DFT results

With r²SCAN+rVV10, we obtain for cubic ZrTaZn4 in F-43m, No. 216 an average volume per atom of 15.3 Å³/atom.
Calculations on Ba2Zn3Ag in R-3m with DFT (PBEsol) yield an average volume per atom of 24.0 Å³/atom.
Calculations on trigonal SrAl2C2 in P-3m1, No. 164 with r2SCAN meta-GGA yield an average volume per atom of 14.1 Å³/atom.
Calculations on Ag2Au in I4/mmm with MACE-MPA-0 (machine-learned potential) yield an average volume per atom of 18.0 Å³/atom.
With PET-OMat-S (machine-learned potential), we obtain for trigonal YTi2N3 in P-3m1, No. 164 an average volume per atom of 11.0 Å³/atom.
Calculations on AuRhO2 in P63/mmc with PET-MAD-S 1.6 (machine-learned potential) yield an average volume per atom of 12.7 Å³/atom.
With MACE-MPA-0+D3(BJ) (machine-learned potential), we obtain for POFCl2 in P21/c (at 6 GPa) an average volume per atom of 16.9 Å³/atom.
With DFT (PBEsol), we obtain for Zn2TiSnO6 in R3 an average volume per atom of 10.8 Å³/atom.
Calculations on rhombohedral SrBi2Sc2O7 in R32, No. 155 with DFT (PBEsol) yield an average volume per atom of 18.5 Å³/atom.
Calculations on tetragonal CuBS2 in I-42d, No. 122 with r2SCAN meta-GGA yield an average volume per atom of 14.1 Å³/atom.
With DFT-LDA, we obtain for NiAs-type TiSe in P63/mmc, No. 194 (+1% biaxial strain in the (11-20) plane) an average volume per atom of 16.3 Å³/atom. Experiment gives unstrained TiSe (P63/mmc) a volume of 17.06 Å³/atom (diffraction).
Calculations on orthorhombic TaWRu3 in Cmcm, No. 63 with PET-MAD-S 1.6 (machine-learned potential) yield an average volume per atom of 15.3 Å³/atom.
With SevenNet-l3i5 (machine-learned potential), we obtain for cubic CaYRh2 in Fm-3m, No. 225 an average volume per atom of 20.1 Å³/atom.
Calculations on rhombohedral LaCoH6 in R-3m, No. 166 (-0.5% biaxial strain in the (0001) plane) with DFT-LDA yield an average volume per atom of 7.8 Å³/atom.
Calculations on orthorhombic Cd7S3Te4 in Imm2, No. 44 with DFT (PBEsol) yield an average volume per atom of 29.7 Å³/atom.
Calculations on CdO in Fm-3m with rev-vdW-DF2 yield an average volume per atom of 13.5 Å³/atom. In the lab, it shows a volume of 12.94 Å³/atom (diffraction).